Li2GeSe2S (Cc) by GGA-PBE (remark: doubtful) -> conduction-band effective mass 0.46 mₑ
FeSe (P6_3/mmc), (10-10) face, 12.9 Å thick film by GGA-PBEsol -> workfunction 5.0 eV; vs expt.: FeSe (P4/nmm): work function 5.05 eV (on the (001) face, by laser photoemission, on a cleaved crystal)
Ba3Al2Si2, (010) film, about 10 Å thick, with La for the outermost Ba by GGA-PBE -> average nearest-neighbor distance 2.862 Å, z_max − z_min of the atomic positions 7.873 Å, nearest-neighbour separation between a substitutional atom and the host film 3.195 Å
Y2PS (P4/mmm) by DFT-LDA (remark: doubtful) -> electronic DOS in a window of about ±0.4 eV centered on the Fermi energy 0.293 states/eV per atom, mixing energy relative to YS and YP in the Fm-3m structure -54.82 meV atom⁻¹
layered hexagonal AlN, (11-20) face, 6.6 Å thick film by PET-OMat-S (machine-learned potential) -> surface energy σ 2.0 J m-2
W3Ge2Si4 (Fmm2), (010) face, 20.6 Å thick film by GGA-PBEsol -> workfunction 4.4 eV
Al (Fm-3m) by MACE-MPA-0 (machine-learned potential) -> atomic volume 16 A^3/atom; vs expt.: volume 16.41 Å³/atom (diffraction)
FeS (P4/nmm) by PW91 -> calculated bandgap 0.0 eV; vs expt.: FeS (hexagonal troilite, P-62c): band gap 0.04 eV
tetragonal rutile SnO2, (100) face, 7.2 Å thick film by HSE06@PBE -> conduction band minimum below the vacuum level 6.1 eV; vs expt.: SnO2 (P42/mnm): electron affinity 5 eV
Ga3AlAs4 (P3m1), V_Ga⁰ (site 1 of 3), supercell size: 32 atoms, reference: pure elements by PET-OMat-S (machine-learned potential) -> defect formation enthalpy ΔHf 3.0 eV
Si3C (R3m) by SCAN -> electronic DOS in a window of about ±0.4 eV centered on the Fermi energy 0.162 states/eV per atom
NbMoN2 (P-6m2), (11-20) face, 4.3 Å thick film by r²SCAN -> electronic DOS in a window of about ±0.2 eV centered on the Fermi energy 0.569 states/eV per atom
HfZrS4 (C2/m), 2D sheet, 3L by r2SCAN+D3(BJ) -> conduction band minimum below the vacuum level 5.3 eV
NbTi3O8 (P2/m), neutral O vacancy (site 1 of 4), 24-atom cell by GGA-PBE (remark: doubtful) -> electronic DOS in a window of about ±0.4 eV centered on the Fermi energy 0.262 states/eV per atom
Ge3Si3N8 (R-3m), neutral Si vacancy (6-fold site), 28-atom cell, from the pure elements by PBE+D3(BJ) (remark: doubtful: it includes the strain energy of another functional's geometry) -> defect formation enthalpy ΔHf 9.7 eV
Al5InTe3Se3, 2D sheet by HSE (remark: doubtful) -> conduction band minimum below the vacuum level 3.7 eV
Pb3SnSe4 (R-3m), Na_Pb (site 2 of 2), site fraction 1/12 by GGA-PBE -> unit-cell parameter a 4.337 Å, cell parameter along the c axis 42.83 Å, avg. dopant–NN distance (6 neighbors) 3.081 Å, relative variation of the volume per atom -1.452 %
Al2SeS (P3m1), 2D sheet, layer count 1 by PBEsol+D3(BJ) -> VBM depth below vacuum 6.0 eV
CdZn2S2Se (P3m1), (11-20) surface, 7.9 Å film by r²SCAN -> VBM depth below vacuum 6.1 eV
Ge6Si5C (P3m1), V_Ge⁰ (site 2 of 6), supercell size: 36 atoms, reference: pure elements by GGA-PBEsol -> defect formation enthalpy ΔHf 1.9 eV
PbBi2Te4 (R3m), 2D sheet, layer count 1 by DFT-LDA -> formation energy from the elements -0.2 eV/atom
α′-Ga2S3 (Cc), (010) face, 9.8 Å thick film by GGA-PBEsol -> VBM depth below vacuum 6.1 eV
Ga2PSb (P3m1), (11-20) face, 4.1 Å thick film by SevenNet-0 (machine-learned potential) -> surface energy σ 0.3 J m-2
PtPdSi (I-4m2), Ni substituting for Pt, under +3% of biaxial strain in the (001) plane, 1 in 8 by GGA-PBEsol -> electronic DOS in a window of about ±0.4 eV centered on the Fermi energy 0.375 states/eV per atom